First-principles data

## BaLuCuS3 (barium lutetium copper sulfide) (space group Cmcm, orthorhombic)
r2SCAN results
magnetic moment: 0.00 μB/atom

## albite AlNaSi3O8
r2SCAN results
bulk modulus: 62 GPa
measured: bulk modulus 55 GPa (low albite, single crystal, high-pressure X-ray diffraction)

## Mg2ZnTe3 (magnesium zinc telluride) (space group Cmc21, orthorhombic)
r2SCAN+rVV10 results
density: 4.35 g/cm³
energy above competing phases: 13 meV/atom
cohesive energy: 2.97 eV/atom

## MgSn2Sb2 (magnesium tin antimonide) (space group Cmc21, orthorhombic)
r2SCAN+rVV10 results
formation energy: -0.03 eV/atom

## (010) intermetallic Fe3CoGa surface (space group Cm, monoclinic)
r2SCAN+rVV10 results
surface energy: 2.38 J/m2

## KZnSb (potassium zinc antimonide) (space group P63/mmc, hexagonal)
HSE06 results
calculated band gap: 1.42 eV

## intermetallic Y4Co4Ga (space group C2/m, monoclinic)
r2SCAN+rVV10 results
volume: 19.4 Å³/atom

## Fe3Ni3B2 (iron nickel boride) (space group P21, monoclinic), (011) surface plane
r2SCAN results
surface energy: 2.54 J/m2

## Ga4CdSb4Se (space group Cm, monoclinic)
r2SCAN+rVV10 results
shear modulus: 30 GPa
Young's modulus: 75 GPa

## Pd3Ge4 (palladium germanide) (space group R-3m, rhombohedral)
r2SCAN results
density: 8.31 g/cm³
energy above competing phases: 125 meV/atom
cohesive energy: 4.21 eV/atom
states at Fermi level: 0.36 per eV per atom

## intermetallic Ti5Co6Cu (space group Immm, orthorhombic)
r2SCAN results
density: 7.11 g/cm³
energy above competing phases: 25 meV/atom
cohesive energy: 4.95 eV/atom
states at Fermi level: 0.40 per eV per atom

## Mg9Hg7O16 (magnesium mercury oxide) (space group C2/m, monoclinic), without spin polarization
B3LYP results
formation energy: -1.70 eV/atom

## V15AsP64 (space group C2, monoclinic)
r2SCAN results
bulk modulus: 78 GPa

## HgAg4Ge2S7 (space group Cc, monoclinic)
HSE06 results
calculated least direct gap: 1.74 eV
calculated band gap with spin-orbit coupling: 1.65 eV

## intermetallic V2Mn3Ga (space group P-3m1, trigonal)
r2SCAN results
magnetic moment: 0.74 μB/atom

## Mn2Er2O7 pyrochlore
r2SCAN results
remark: 4f moments left out; the magnetic order is undecided
magnetic moment: 0.55 μB/atom
measured: saturation moment per atom 1.718 μB (polycrystal, 2 K, magnetisation to 7 T)

## InCdSbTe (space group R3m, rhombohedral)
the Wannier-Mott model (on r2SCAN's masses and permittivity) results
remark: by the Wannier-Mott model
calculated binding energy of the exciton that the optical gap counts: 0.00 eV

## intermetallic La3Zn2Sn2 (space group Immm, orthorhombic)
PBEsol results
surface energy of the lowest termination of the easiest face: 0.62 J/m²
work function of the lowest termination of the easiest face: 2.47 eV

## Sm2GeO2(BO3)2 (space group C2/c)
r2SCAN results
density: 5.60 g/cm³
energy above competing phases: 134 meV/atom

## intermetallic La12Ni6Hg (space group Im-3, cubic)
r2SCAN+rVV10 results
formation energy: -0.27 eV/atom

## InGaN2 (indium gallium nitride) (space group I-42d, tetragonal)
r2SCAN+rVV10 results
density: 6.67 g/cm³
energy above competing phases: 31 meV/atom
cohesive energy: 4.22 eV/atom

## MnWO4 (space group P2/c)
r2SCAN+U, for its lowest face results
surface energy: 0.53 J/m²
ionisation energy of the face: 6.04 eV

## Gd3YO6 (space group R-3)
r2SCAN results
bulk modulus: 142 GPa

## NbEuNdBaO6 (space group P-1, triclinic)
r2SCAN results
bulk modulus: 138 GPa